DFT results

Formula & Space group & Case & experimental value & Functional & Remark & Result \\
\hline
fcc indium(001) & - & 7.0 Å film & In (I4/mmm): mean surface energy 0.6 J/m² & DFT (PBE) & doubtful: it includes the strain energy of another functional's geometry & surface energy 0.31 J m-2 \\
BN & P-6m2 & sheet, 2 layers & BN (cubic, F-43m): electron affinity -0.3 eV & DFT-LDA & doubtful & conduction band minimum below the vacuum level 1.83 eV \\
Fe$_{3}$Ni$_{2}$ & C2/m & - & - & AM05 & doubtful: it includes the strain energy of another functional's geometry & ΔE$_{f}$ 0.03 eV atom⁻¹ \\
orthorhombic platinum silicide(001) & Pnma & 6.0 Å film & - & DFT (PBE) & - & surface energy 1.39 J m-2 \\
CaMnBi$_{2}$(100) & P4/nmm & 6.8 Å film & - & DFT (PBEsol) & not the ground state & WF 3.68 eV \\
cobalt arsenide & Pnma & - & - & DFT (PBE) & - & net magnetic moment μ 0.12 μ_B/atom \\
ordered In$_{0.5}$Al$_{0.5}$P(010) & Cm & 8.0 Å film & In0.5Al0.5P (zincblende random alloy, F-43m): smallest direct gap 2.6 eV (film, low-temperature optical absorption) & HSE06@PBE & - & calculated minimum direct energy gap 2.536 eV \\
SnSi4C3Ge2 & Cm & neutral Ge-on-Si antisite (site 2 of 4), 30-atom cell, from the pure elements & - & WC & doubtful: it includes the strain energy of another functional's geometry & defect formation energy 0.35 eV \\
gallium arsenide(110) & - & 10.1 Å film & electron affinity 4.07 eV (single crystal, (110) face, photoelectric threshold minus gap) & LAK & - & conduction band minimum below the vacuum level 3.95 eV \\
rutile (titanium dioxide) & - & neutral titanium monovacancy, 24-atom cell & - & TPSS & - & net spin magnetisation per cell 4 μ_B; highest spin moment of any atom 0.834 μ_B \\
Hf3ZrO8 & P-4m2 & - & - & DFT (PBEsol) & - & lattice parameter a 3.571 Å; unit cell dimension c 10.34 Å \\
WMoSTe3 & P3m1 & neutral Te vacancy (site 3 of 3), 24-atom cell & - & PBE0 & doubtful: the moment doesn't fit the electron count, so bands are partly filled on this k-mesh & calculated energy of the lowest unoccupied state relative to the highest occupied state 0.000 eV; net spin magnetisation per cell 0.500 μ_B; highest spin moment of any atom 0.288 μ_B \\